Comparing methods with experiment: lattice constant a

Ba2MnGe2O7 (P-421m): calculated: PBE+U 8.603 Å | experiment: 8.52 Å (tetragonal, ceramic)
URuGa (P-62m): calculated: DFT-PBEsol 6.685 Å | experiment: 7.076 Å (Fe2P type); 7.115 Å
Ni2Zn3Ge (Fd-3m): calculated: DFT-PBE 10.89 Å; DFT-r2SCAN 10.76 Å | experiment: 10.881 Å (Ni2SiZn3 type, X-ray diffraction)
Cs3NiO2 (P42/mnm): calculated: DFT-r2SCAN 6.565 Å | experiment: 6.434 Å (298 K, powder X-ray diffraction)